DFT results

When ordered Mg<sub>0.5</sub>Zn<sub>0.5</sub>Se (P3m1, No. 156) (uniaxial [0001] strain of +0.75%) is calculated with SevenNet-l3i5 (machine-learned potential), the atomic volume is 25.5 A^3/atom.
When TiCo2PtSi4 (Pm) (-2% uniaxial strain along [100]) is calculated with PBE, the atomic volume is 13.7 A^3/atom.
We ran PBEsol on ordered In<sub>0.75</sub>Al<sub>0.25</sub>N (Cm, No. 8) ((001)-plane biaxial strain: -1.5%) and found that its atomic volume is 13.9 A^3/atom.
When unstrained Ba2 Cl1 Cu1 O2 (R-3m) is measured, the volume is 24.99 Å³/atom (diffraction). We ran PET-OMat-S (machine-learned potential) on Ba2 Cl1 Cu1 O2 (R-3m, No. 166) ((0001)-plane biaxial strain: -2%) and found that its atomic volume is 25.4 A^3/atom.
When Al2 La1 Lu1 O6 (I-42m, No. 121) ((100)-plane biaxial strain: -1.2%) is calculated with PBEsol, the atomic volume is 10.2 A^3/atom.
We ran r²SCAN+D3(BJ) on Cd1 O2 Sn1 (P4mm, No. 99) (under 0.5 GPa) and found that its atomic volume is 16.4 A^3/atom.
When CuAgAl2Se4 (I-4) (+2% biaxial strain in the (001) plane) is calculated with PBEsol, the atomic volume is 23.0 A^3/atom.
When Cu1 Pb4 S4 Se4 (R3m, No. 160) ((0001)-plane biaxial strain: +1.2%) is calculated with PET-MAD-S 1.6 (machine-learned potential), the atomic volume is 26.9 A^3/atom.
We ran PET-OMAD-S (machine-learned potential) on ordered Ta<sub>0.25</sub>Nb<sub>0.75</sub>P (C2, No. 5) (uniaxial [100] strain of +1.5%) and found that its atomic volume is 15.7 A^3/atom.
When C1 Si6 Sn1 (P-42m, No. 111) (uniaxial [001] strain of +2.25%) is calculated with SevenNet-l3i5 (machine-learned potential), the atomic volume is 19.1 A^3/atom.
When Bi1 La1 O6 Ti2 (P4/mmm, No. 123) (under 4 GPa) is calculated with PBEsol, the atomic volume is 11.9 A^3/atom.
In the lab, unstrained BiFeO3 (R3c) shows a volume of 12.48 Å³/atom (diffraction). When R-phase BiFeO<sub>3</sub> (uniaxial [1-100] strain of -2%) is calculated with PBEsol, the atomic volume is 12.1 A^3/atom.
When Ag1 Ga1 Y2 (P4/mmm, No. 123) (under 3 GPa) is calculated with PBEsol, the atomic volume is 21.6 A^3/atom.
When Ag1 Al1 Cu2 (R-3m, No. 166) (under 4 GPa) is calculated with optB88-vdW, the atomic volume is 13.7 A^3/atom.
When O8 Si3 Ti1 (Pmm2, No. 25) is calculated with PBE, the atomic volume is 8.7 A^3/atom.
Experiment gives unstrained TiN (Fm-3m) a volume of 9.49 Å³/atom (diffraction). When osbornite (TiN) (uniaxial [110] strain of +0.5%) is calculated with GFN1-xTB (tight binding), the atomic volume is 9.2 A^3/atom.
In experiments on unstrained AlAs (F-43m), the volume is 22.67 Å³/atom (diffraction). We ran GFN1-xTB (tight binding) on cubic AlAs (uniaxial [001] strain of -2.4%) and found that its atomic volume is 21.6 A^3/atom.
When ordered Mg<sub>0.5</sub>Zn<sub>0.5</sub>O (P4/mmm, No. 123) ((001)-plane biaxial strain: +0.75%) is calculated with PBEsol, the atomic volume is 9.6 A^3/atom.
Measurements on unstrained As1 Nb1 (I41md) find a volume of 17.39 Å³/atom (diffraction). When As1 Nb1 (I4<sub>1</sub>md, No. 109) ((110)-plane biaxial strain: +2%) is calculated with PET-OMat-S (machine-learned potential), the atomic volume is 18.4 A^3/atom.
We ran PET-OMat-S (machine-learned potential) on Al1 Ga1 N3 Y1 (Imm2, No. 44) ((001)-plane biaxial strain: +2.4%) and found that its atomic volume is 11.6 A^3/atom.
We ran LDA on B1 N2 Sb1 (P-3m1, No. 164) and found that its atomic volume is 13.7 A^3/atom.
In the lab, C (P63/mmc) at ambient pressure shows a volume of 5.66 Å³/atom (diffraction). We ran LCBOP (force field) on lonsdaleite (C) (P6<sub>3</sub>/mmc, No. 194) (under 2 GPa) and found that its atomic volume is 5.6 A^3/atom.
We ran PET-OMat-S (machine-learned potential) on BaTi2SnS6 (P4/mmm) (at 1 GPa) and found that its atomic volume is 21.8 A^3/atom.
When Pb3SSe2 (C2/m) (+3.6% biaxial strain in the (001) plane) is calculated with r²SCAN+rVV10, the atomic volume is 28.9 A^3/atom.